A15 Nb3Pb [Pm-3n], In substituting for Pb, 25% In by revPBE (remark: doubtful) → density of states within about 0.4 eV of the Fermi energy 1.159 states/eV per atom
Ge2 Si2 Ta1 Ti1 [C2, no. 5], substitutional Nb on the Ta site, on 1 of 6 sublattice sites by GGA-PBEsol → density of states within about 0.4 eV of the Fermi energy 0.308 states/eV per atom
HfTiGe2Si2 [F222], Zr substituting for Ti, 1 in 6 by r²SCAN → density of states within about 0.4 eV of the Fermi energy 0.330 states/eV per atom
C1 Ge3 Si4 [P$\bar{4}$3m, no. 215], substitutional As on the Ge site, on 1 of 12 sublattice sites by GFN1-xTB (tight binding) → density of states within about 0.4 eV of the Fermi energy 0.118 states/eV per atom
N3 Nb1 Ta2 [Pmc2$_1$, no. 26], neutral interstitial B, 24-atom host supercell by GGA-PBE → density of states within about 0.4 eV of the Fermi energy 0.243 states/eV per atom
Zr [Fm-3m], neutral H interstitial, 27-atom cell by GGA-PBEsol → density of states within about 0.4 eV of the Fermi energy 1.356 states/eV per atom
Ag3 Al1 [Pm$\bar{3}$m, no. 221] by MS2 → density of states within about 0.4 eV of the Fermi energy 0.299 states/eV per atom
3C-elemental silver, neutral Ag vacancy, 27-atom host supercell by r2SCAN+D4 (remark: doubtful: the k-mesh, or the interpolation on it, may be too coarse) → density of states within about 0.4 eV of the Fermi energy 0.316 states/eV per atom
C1 Ge6 Si7 [R3m, no. 160], neutral Si monovacancy (site 3 of 7), 42-atom host supercell by GGA-PBEsol → density of states within about 0.4 eV of the Fermi energy 0.218 states/eV per atom
scandium monosulfide (ScS) [R$\bar{3}$m, no. 166], substitutional Ti on the Sc site, 12.5% Ti-doped, under +3% (111) epitaxial strain by GGA-PBE → density of states within about 0.4 eV of the Fermi energy 0.548 states/eV per atom
Cd1 Cu3 Th8 [P422, no. 89] by GGA-PBEsol → density of states within about 0.4 eV of the Fermi energy 1.170 states/eV per atom, Hill shear modulus 32.05 GPa, VRH-averaged elastic modulus E 84.83 GPa, frequency of the highest optical mode at Γ in the computed cell 157.8 1/cm, energy relative to the composition-weighted average of Th$_2$Cu and Th$_2$Cd in their I4/mcm forms 18.27 meV atom⁻¹, Hill-averaged Poisson ratio 0.323
Cr1 Hf1 N3 Zr1 [P3m1, no. 156], substitutional vanadium on the Cr site, on 1 of 6 sublattice sites by GGA-PBE → density of states within about 0.4 eV of the Fermi energy 0.318 states/eV per atom, total magnetic moment per cell 0.064 μB, maximum site-projected spin moment 2.001 μB
Ge2 In1 Sb1 Te5 [P3m1, no. 156], substitutional Al on the Ge site (site 1 of 2), on 1 of 8 sublattice sites by DFT-LDA → density of states within about 0.4 eV of the Fermi energy 0.311 states/eV per atom
Ta3Nb2VC3 [P3m1], Ti substituting for Nb (site 1 of 2), 1 in 8 by GGA-PBE → density of states within about 0.4 eV of the Fermi energy 0.446 states/eV per atom
Hf1 Nb1 O8 Ti2 [P1, no. 1], neutral Ti monovacancy (site 2 of 2), 36-atom host supercell by r²SCAN (remark: doubtful) → density of states within about 0.4 eV of the Fermi energy 0.181 states/eV per atom
TiMo3C2N2 [P-3m1], O substituting for C, 12.5% O by r²SCAN → density of states within about 0.4 eV of the Fermi energy 0.367 states/eV per atom
MgSnBi2 [R3m] by GGA-PBE → density of states within about 0.4 eV of the Fermi energy 0.260 states/eV per atom
C2 Cu2 Mg1 Zr1 [P4/mmm, no. 123], neutral Cu monovacancy, 24-atom host supercell by GGA-PBE → density of states within about 0.4 eV of the Fermi energy 0.477 states/eV per atom
Co1 Ir1 [P4/nmm, no. 129], substitutional Mn on the Ir site (next to 4 Co and 8 Ir), 25% Mn doping by r²SCAN → density of states within about 0.4 eV of the Fermi energy 0.914 states/eV per atom, spin polarisation in the vicinity of the Fermi level -43.20 %, total magnetic moment per cell 11.55 μB, maximum site-projected spin moment 3.598 μB
copper gallium disulfide (CuGaS$_2$) [Cm, no. 8], ε$_{biaxial}$ = -1%, strain plane (10$\bar{1}$0) by GGA-PBEsol → density of states within about 0.4 eV of the Fermi energy 0.176 states/eV per atom
La1 Li1 P2 Sn1 [Pmmm, no. 47], substitutional Hf on the La site, 25% Hf doping by GGA-PBE → density of states within about 0.4 eV of the Fermi energy 0.346 states/eV per atom
Zr2Ti2CN3 [R3m] by r²SCAN → density of states within about 0.4 eV of the Fermi energy 0.331 states/eV per atom
Ir3 O8 W1 [Cmmm, no. 65], neutral interstitial H, 24-atom host supercell by GGA-PBE → density of states within about 0.4 eV of the Fermi energy 0.398 states/eV per atom
nickel (Ni) [Fm$\bar{3}$m, no. 225] by GGA-PBE → density of states within about 0.4 eV of the Fermi energy 1.474 states/eV per atom, spin polarisation in the vicinity of the Fermi level -67.75 %, maximum site-projected spin moment 0.648 μB [lab value: ordered moment = 0.62 μB (for Ni, neutron scattering)]
ordered Ta$_{0.5}$Nb$_{0.5}$P [Pmm2, no. 25] by rev-vdW-DF2 → density of states within about 0.4 eV of the Fermi energy 0.246 states/eV per atom
gold diantimonide (AuSb$_2$) [Pa$\bar{3}$, no. 205], neutral Au monovacancy, 24-atom host supercell by SCAN → density of states within about 0.4 eV of the Fermi energy 0.447 states/eV per atom
NbV2WSi8 [Pmmm], Mn substituting for V, 1 in 4 by GGA-PBE → density of states within about 0.4 eV of the Fermi energy 0.338 states/eV per atom
Al1 Co1 In1 Ni1 [I4/mmm, no. 139] by RPBE → density of states within about 0.4 eV of the Fermi energy 0.510 states/eV per atom, spin polarisation in the vicinity of the Fermi level 1.87 %, maximum site-projected spin moment 0.664 μB
Bi1 Nb6 Sb1 [Pm$\bar{3}$, no. 200] by r²SCAN → density of states within about 0.4 eV of the Fermi energy 0.484 states/eV per atom
Al1 Au1 Te2 [R3m, no. 160], substitutional Hg on the Al site, on 1 of 7 sublattice sites by GGA-PBEsol → density of states within about 0.4 eV of the Fermi energy 0.181 states/eV per atom
Co1 Ni1 Si6 Ti1 [Cm, no. 8], substitutional Mn on the Ni site, on 1 of 4 sublattice sites by r²SCAN → density of states within about 0.4 eV of the Fermi energy 0.359 states/eV per atom
C3 Ge2 Si5 [Cm, no. 8], neutral Ge-on-Si antisite defect (site 3 of 3), 30-atom host supercell by vdW-DF-C09 → density of states within about 0.4 eV of the Fermi energy 0.154 states/eV per atom